Computed values

compound; space group; system; expt.; functional; remark; result
selenium(VI) oxide; Ama2, orthorhombic; -; SeO3 (P-421c): volume 15.32 Å³/atom (diffraction); MACE-MPA-0+D3(BJ) (machine-learned potential); -; cell volume per atom 16.4 Å³ per atom
Na₂LiNiH₆; Fm3̄m, cubic; -; -; PET-OMat-S (machine-learned potential); -; cell volume per atom 8.9 Å³ per atom
W₂Mn₄GeSi; P4/mmm, tetragonal; -; -; r2SCAN; -; "density of states N(E) averaged over approximately EF ± 0.2 eV 0.293 states/eV per atom; G_VRH 129.6 GPa; VRH Young's modulus 336.0 GPa; C11 454.1 GPa; C12 184.8 GPa; C13 174.0 GPa"
Mg₂HgZnS₄; Cm, monoclinic; +1.5% biaxial strain in the (010) plane; -; PBEsol; -; "optical transition energy (median) 5.707 eV; E_strain 2.923 meV atom⁻¹; average of the two in-plane principal stresses (tension taken as positive) 1.504 GPa"
Mg3Pd4Al; I4/mmm; -; -; SG4; -; formation energy -0.74 eV atom⁻¹
Tl₂NaLaF₆; I4/m, tetragonal; -; -; HSE06; -; "calculated lowest direct band-gap energy E_dir 5.143 eV; hole eff. mass (directional harmonic avg.) 1.931 m₀"
ScAgSe₂; P3m1, trigonal; -; -; PBEsol; -; low-frequency dielectric constant 20.4
Pt₅Ni; P4/mmm, tetragonal; spins alternating (110) planes; -; PBEsol; -; density of states N(E) averaged over approximately EF ± 0.4 eV 1.563 states/eV per atom
ordered ZrSe₀.₅S₀.₅; C2/c, monoclinic; -; -; PBEsol; -; "unit-cell parameter a 7.220 Å; lattice constant b 11.33 Å; c-axis length 5.106 Å; crystal density 6.593 g/cc; nearest-neighbor distance averaged over all atoms 2.643 Å"
BaScO₆I; P312, trigonal; -; -; SevenNet-0 (machine-learned potential); -; cell volume per atom 16.3 Å³ per atom
Mn5Fe4Ni; P4/mmm; -; -; optPBE-vdW; -; cell volume per atom 11.4 Å³ per atom
Sc4CuSeS2; P2/m; -; -; PBEsol; -; calculated band gap Eg 0.00 eV
BaSrLaBiO₆; Cm, monoclinic; on the lattice of BaSrLaTaO6; -; mBJ; doubtful; hole eff. mass (directional harmonic avg.) 1.129 m₀
Sc₂InO; R3̄m, rhombohedral; -; -; r2SCAN; -; B0 107 GPa
Sr₂LiAgP₂; Pmm2, orthorhombic; -; -; HSE06; -; calculated band gap Eg 0.54 eV
Cr3PtAu4; P2/m; +2.4% uniaxial strain along [100]; -; PBEsol; -; cell volume per atom 15.6 Å³ per atom